Calculated properties

According to PBE, Cd3HgTe4 (Pm) has an average volume per atom of 36 Å^3/atom. According to PET-OMat-S (machine-learned potential), CoPtNi2 (R3m) has an average volume per atom of 12 Å^3/atom. At the CHGNet 0.3.0 (machine-learned potential) level, NaMnSb (P4/nmm) (+1% uniaxial strain along [110]) shows an average volume per atom of 24 Å^3/atom. According to r2SCAN, Ba2ZrPbO6 (I4/m) ((001) plane strained biaxially by +1.6%) has an average volume per atom of 16 Å^3/atom. At the RPBE level, Hg3SSeTe (P3m1) shows an average volume per atom of 33 Å^3/atom. Experimentally, YTaO4 (P2/c) has a volume of 12.22 Å³/atom (diffraction). According to MACE-MPA-0 (machine-learned potential), M-YTaO4 (C2/c) has an average volume per atom of 13 Å^3/atom. According to PBE, InYAs2N4 (P-4m2) has an average volume per atom of 13 Å^3/atom. At the SevenNet-l3i5 (machine-learned potential) level, Ta2AlNi (Pmm2) (under an applied pressure of 8 GPa) shows an average volume per atom of 15 Å^3/atom. At the PBEsol level, HfTaC2 (R-3m) shows an average volume per atom of 12 Å^3/atom. According to r2SCAN, YRu2Si2 (I4/mmm) (under an applied pressure of 12 GPa) has an average volume per atom of 16 Å^3/atom. At the rev-vdW-DF2 level, GeBi4Te7 (P-3m1) (under an applied pressure of 2 GPa) shows an average volume per atom of 32 Å^3/atom. At the MACE-MPA-0+D3(BJ) (machine-learned potential) level, Hg2SeTe (R3m) (+2% biaxial strain in the (10-10) plane) shows an average volume per atom of 33 Å^3/atom. At the SevenNet-l3i5 (machine-learned potential) level, Sc2GaAlO6 (P-6m2) ((0001) plane strained biaxially by -2.4%) shows an average volume per atom of 11 Å^3/atom. Experimentally, unstrained BiI (C2/m) has a volume of 39.78 Å³/atom (diffraction). According to r2SCAN+D3(BJ), β-BiI (+1% [100] uniaxial strain) has an average volume per atom of 41 Å^3/atom. Measurements on CdSe2O5 (C2/c) find a volume of 14.89 Å³/atom (298 K, diffraction). According to SevenNet-l3i5 (machine-learned potential), CdSe2O5 (C2/c) has an average volume per atom of 17 Å^3/atom. Experiment gives FeCo (Pm-3m) a volume of 11.66 Å³/atom (diffraction). According to EAM (force field), FeCo (R-3m) has an average volume per atom of 11 Å^3/atom.